Computed values

Compound; Symmetry; Case; Functional; Remark; Result; observed
MgZnO2; P3m1; (11-20) surface, 4.9 Å film; PBEsol; -; calculated band gap 2.14 eV; Mg0.5Zn0.5O (alloy): band gap = 4.5 eV (film)
rhombohedral GaInAsBi; R3m, #160; (112̄0) face, 8.9 Å thick layer; rSCAN; -; calculated band gap 0.69 eV; -
monoclinic CoNbTe₂; P2₁/c, #14; freestanding sheet, N = 2 layers; PBE; -; density of states within about 0.2 eV of the Fermi level 0.794 states/eV per atom; -
trigonal AlBNP; P3m1, #156; neutral boron-on-phosphorus antisite defect (B_P), 36-atom supercell, -1% in-plane biaxial strain, (0001)-oriented in the ordered crystal's frame, pure-element reservoirs; SCAN; doubtful: it includes the strain energy of another functional's geometry; formation energy 3.16 eV; -
In2NAs; R3m; neutral As interstitial, 28-atom cell; vdW-DF-cx; -; density of states within about 0.4 eV of the Fermi level 0.233 states/eV per atom; -
tetragonal GaZnNi₂; P4/mmm, #123; (110) face, 10.1 Å thick layer; r2SCAN; -; work function 4.82 eV; -
hexagonal MoZrP; P6̄2m, #189; (101̄0) face, 6.0 Å thick layer; PBEsol; -; work function 3.88 eV; -
orthorhombic PdTh; Pnma, #62; -; rVV10; -; density of states within about 0.2 eV of the Fermi level 0.895 states/eV per atom; -
rock salt stannous selenide; Fm3̄m, #225; (001) face, 12.0 Å thick layer; PBEsol; doubtful: it includes the strain energy of another functional's geometry; surface energy 0.23 J/m2; -
rhombohedral NiPd; R3̄m, #166; (112̄0) face, 6.7 Å thick layer; PBE; -; "mean distance to the nearest neighbour 2.520 Å; distance between the film's outermost nuclei 5.444 Å; shortest distance between two atoms 2.406 Å"; -
rhombohedral Al₃Ba₃SiGe₂; R32, #155; -; MACE-MPA-0 (machine-learned potential); -; "transverse speed of sound in a polycrystal 2.599 km/s; elastic Debye temperature 281.1 K"; -
orthorhombic ordered Ge₀.₅Sn₀.₅O₂; Cmmm, #65; (010) face, 9.8 Å thick layer; PBE; -; electron affinity 6.15 eV; -
monoclinic ordered Ga₀.₂Al₀.₈; C2/m, #12; -; PBEsol; -; volume 16.5 Å³/atom; -
α-cristobalite silicon(IV) oxide; P4₁2₁2, #92; (001) face, 8.5 Å thick layer; LDA; -; ionization energy 8.17 eV; SiO2 (amorphous): ionisation energy = 9.4 eV
rhombohedral AlGaO₃; R3̄, #148; (101̄1) face, 16.1 Å thick layer; optB88-vdW; -; calculated band gap 2.71 eV; AlGaO3 (alloy, R-3c): band gap = 6.45 eV (film, XPS energy-loss onset)
4H-stannic selenide; -; freestanding sheet, N = 3 layers; RPBE+D3; -; ionization energy 5.91 eV; -
tetragonal Sc₂Ba₃S₆; I4/mmm, #139; -; PBE; doubtful: it includes the strain energy of another functional's geometry; formation energy -2.05 eV/atom; -
monoclinic Al₃N₂As; Cm, #8; tellurium substituting for arsenic (Te_As), substituted fraction x = 1/5; r2SCAN; doubtful: it includes the strain energy of another functional's geometry; substitution energy 1.46 eV; -
monoclinic ordered W₀.₇₅Mo₀.₂₅O₃; Cm, #8; -; PBEsol; -; formation energy -2.16 eV/atom; -
SnSTe; P3m1; sheet, 3 layers; LDA; -; density of states within about 0.2 eV of the Fermi level 0.333 states/eV per atom; -
Co2ZrSi2; I4/mmm; -; PBEsol; -; "lattice constant a 3.705 Å; lattice constant c 9.582 Å"; -
monoclinic ZnMg₂O₃; Cc, #9; neutral zinc vacancy (V_Zn), 36-atom supercell; PBEsol; -; "mean outward shift of the defect site's first shell of neighbours 0.219 Å; largest shift of a host atom 0.309 Å"; -
tetragonal Ni₂KSe₂; I4/mmm, #139; (101) face, 3.7 Å thick layer; r2SCAN; -; surface energy 0.35 J/m2; -
rhombohedral Cd₄CsP₃; R3̄m, #166; (112̄0) face, 8.7 Å thick layer; PBEsol; -; ionization energy 4.07 eV; -